Computed values

formula  symmetry  observed  theory  result
K  Im-3m  C44 1.88 GPa (single crystal)  r2SCAN+rVV10  second-order elastic constant C33 4.2 GPa; second-order elastic constant C44 2.7 GPa; second-order elastic constant C66 2.7 GPa
1T-PtS2  P-3m1  a = 3.544, c = 5.029 Å (CdI2 type)  DFT-r2SCAN  a-axis lattice constant 3.553 Å; lattice constant c 5.598 Å
antifluorite K2O  Fm-3m  a = 6.449 Å (antifluorite)  B3LYP  a-axis lattice constant 6.453 Å
wulfenite (PbMoO4)  I41/a  bulk modulus 72 GPa  rev-vdW-DF2  bulk modulus 72 GPa
CdCl2-type NiCl2  R-3m  formation enthalpy -305.5 kJ/mol (CdCl2 type)  DFT (LDA)  enthalpy of formation -0.76 eV per atom
pyrite-type SiP2  #205  a = 5.681 Å (diffraction)  rev-vdW-DF2  a-axis lattice constant 5.738 Å
δ-Y2S3  #11  formation enthalpy -1180 kJ/mol (298 K)  revPBE  enthalpy of formation -2.04 eV per atom
Bi2WO6  Pca21  -  PBE0  calculated E_g (direct) 4.29 eV